Simulation summary

* alpha-Ti (space group P63/mmc): BEEF-vdW V/N 17.3 Å3/atom [measured: volume 17.66 Å³/atom (diffraction)]
* chalcopyrite CuGaSe2 (space group I-42d): r2SCAN-L V/N 22.1 Å3/atom [measured: volume 21.76 Å³/atom (293 K, diffraction)]
* orthorhombic Ca2Ge: r2SCAN0 V/N 27.9 Å3/atom [measured: Ca2Ge (P63mc): volume 31.39 Å³/atom (diffraction)]
* orthorhombic CsB3O5 (space group P212121): vdW-DF-cx V/N 13.4 Å3/atom [measured: volume 13.35 Å³/atom (diffraction)]
* ZnTa2O6 (space group P42/mnm): r²SCAN V/N 11.5 Å3/atom [measured: ZnTa2O6 (Pbcn): volume 11.32 Å³/atom (diffraction)]
* malayaite (CaSnSiO5): B3LYP V/N 12.6 Å3/atom [measured: volume 12.17 Å³/atom (diffraction)]
* ZrSi2 (space group Cmcm): revPBE+D3 V/N 15.8 Å3/atom [measured: volume 16.71 Å³/atom (diffraction)]
* rhombohedral LuCo3 (space group R-3m): LAK V/N 15.2 Å3/atom
* Cs2AgInCl6 double perovskite (space group Fm-3m): vdW-DF-cx V/N 28.3 Å3/atom [measured: volume 28.68 Å³/atom (213 K, diffraction)]
* dolomite (CaMg(CO3)2): r2SCAN, at 300 K with vibrations V/N 10.8 Å3/atom [measured: volume 10.65 Å³/atom (diffraction)]
* orthorhombic CaZrO3 (space group Pnma): r2SCAN+D4 V/N 12.8 Å3/atom [measured: volume 12.87 Å³/atom (diffraction)]
* Zn2MoO4(TeO3) (space group P21): r²SCAN V/N 14.2 Å3/atom [measured: volume 14.14 Å³/atom (293 K, diffraction)]